At the DFT-PBEsol level, rutile-type SiO2 (remark: doubtful) shows an average κ_L at 300 K of 78.39 W/mK, an in-plane (⊥ c) lattice thermal conductivity at 300 K of 61.06 W/mK, a κ_L along the c axis at 300 K of 113.1 W/mK and an average κ_L at 300 K (isotopically pure) of 80.05 W/mK. When it is measured, the thermal conductivity is 80 W/(m K) (single crystal, 295 K, time-domain thermoreflectance).

At the PET-MAD-S 1.6 (machine-learned potential) level, FeSi-type OsSi (#198) shows an average κ_L at 300 K of 17.60 W/mK and an average κ_L at 300 K (isotopically pure) of 17.84 W/mK.

At the PET-OMat-S (machine-learned potential) level, hexagonal diamond Si (P63/mmc) (at 4 GPa) shows an average κ_L at 300 K of 113.2 W/mK, an in-plane (⊥ c) lattice thermal conductivity at 300 K of 114.7 W/mK, a κ_L along the c axis at 300 K of 110.0 W/mK and an average κ_L at 300 K (isotopically pure) of 119.2 W/mK. Experimentally, Si (diamond, Fd-3m) at ambient pressure has a thermal conductivity of 148 W/(m K) and a thermal conductivity of 1.48 W/(cm K), or 148 W/(m K) (300 K).

At the PET-OMAD-S (machine-learned potential) level, trigonal Sc2GaN3 (#164) shows an average κ_L at 300 K of 10.20 W/mK, an in-plane (⊥ c) lattice thermal conductivity at 300 K of 11.34 W/mK, a κ_L along the c axis at 300 K of 7.937 W/mK and an average κ_L at 300 K (isotopically pure) of 10.26 W/mK.

According to PET-OMat-S (machine-learned potential), rhombohedral AlBP2 (#160) ([11-20] axis strained uniaxially by -1%) has an average κ_L at 300 K of 60.97 W/mK, an in-plane (⊥ c) lattice thermal conductivity at 300 K of 58.62 W/mK, a κ_L along the c axis at 300 K of 65.65 W/mK and an average κ_L at 300 K (isotopically pure) of 61.75 W/mK.

At the PET-OMat-S (machine-learned potential) level, tetragonal B3P2Sb (#119) shows an average κ_L at 300 K of 143.9 W/mK, an in-plane (⊥ c) lattice thermal conductivity at 300 K of 175.5 W/mK and an average κ_L at 300 K (isotopically pure) of 167.7 W/mK.

According to PET-OMAD-S+D3(BJ) (machine-learned potential), w-AlN (P = 10 GPa) has an average κ_L at 300 K of 416.9 W/mK, an in-plane (⊥ c) lattice thermal conductivity at 300 K of 425.2 W/mK, a κ_L along the c axis at 300 K of 400.2 W/mK and an average κ_L at 300 K (isotopically pure) of 417.6 W/mK. As measured, AlN (2H, P63mc) at ambient pressure has a thermal conductivity of 2.85 W/(cm K). As measured, AlN (P63mc) has a thermal conductivity of 250 W/(m K) (single crystal, 300 K, grown by sublimation). As measured, AlN (P63mc) at ambient pressure has a thermal conductivity of 170 W/(m K) (manufacturer's data).

According to PET-OMat-S (machine-learned potential), tetragonal KLiTe (#129) has an average κ_L at 300 K of 1.868 W/mK, an in-plane (⊥ c) lattice thermal conductivity at 300 K of 2.222 W/mK, a κ_L along the c axis at 300 K of 1.160 W/mK and an average κ_L at 300 K (isotopically pure) of 1.921 W/mK.